With DFT-HSE06, we obtain for the (110) surface of chalcopyrite CuGaSe2 [I-42d] (17.7 Å film) an ionization potential of 5.74 eV.
Calculations on the (010) facet of marcasite-type ruthenium diarsenide [Pnnm] (15.4 Å thick) with DFT-HSE06 (remark: doubtful: the step to a band edge, which was taken from another method's bands, may not hold here) yield an ionization potential of 5.39 eV.
With MS2, we obtain for a sheet of boron nitride [P-6m2] (layer number N = 1) an ionization potential of 5.90 eV.
Experimentally, GeS (orthorhombic layered, Pnma) has an ionisation energy of 5.74 eV (XPS). Calculations on a sheet of orthorhombic germanium monosulfide [Pnma] (layer number N = 1) with DFT (LDA) yield an ionization potential of 5.18 eV.
Calculations on the (100) surface of MgSb2O6 [P42/mnm] (4.7 Å film) with PBE0@PBE yield an ionization potential of 9.77 eV.
Calculations on the (11-20) facet of AlCdInO$_{4}$ [R3m] (5.0 Å thick) with DFT-HSE06 yield an ionization potential of 6.51 eV.
Calculations on a (010) film of Al$_{2}$As$_{3}$Ga (around 12 Å thick, {110} surface in the parent cubic setting, substitutional P on the outermost As sites) with MS2 yield an ionization potential of 5.47 eV.
With r2SCAN+D3(BJ), we obtain for a sheet of BiS$_{3}$Sb [R3m] (3L) (remark: doubtful) an ionization potential of 5.80 eV.
Calculations on a sheet of boron phosphide [P-6m2] (layer number N = 1) with DFT (LDA) yield an ionization potential of 5.47 eV.
Calculations on a sheet of cadmium chloride [R-3m] (2L) with HSE06@PBE yield an ionization potential of 8.95 eV.
With PBE+D3(BJ), we obtain for a sheet of MoSSe [Imm2] (2L) an ionization potential of 5.18 eV.
Calculations on the (110) facet of zincblende copper(I) chloride (17.3 Å thick) with DFT-PBE (remark: doubtful: the cells may differ in a second way, such as a distortion that only some of them made, so their differences needn't come from the stated change) yield an ionization potential of 5.38 eV.
With WC, we obtain for a (010) film of lead carbonate (~8 Å thick) an ionization potential of 6.82 eV.
Calculations on the (100) surface of NaScZn4N4 [P2/m] (11.5 Å film) with DFT-PBE yield an ionization potential of 3.25 eV.
Calculations on a sheet of S$_{3}$Sb$_{4}$Te$_{3}$ with HSE06@PBE yield an ionization potential of 5.54 eV.
With HSEsol, we obtain for the (110) facet of C$_{3}$HfSi$_{2}$ [Cmc2$_{1}$] (5.0 Å thick) an ionization potential of 4.13 eV.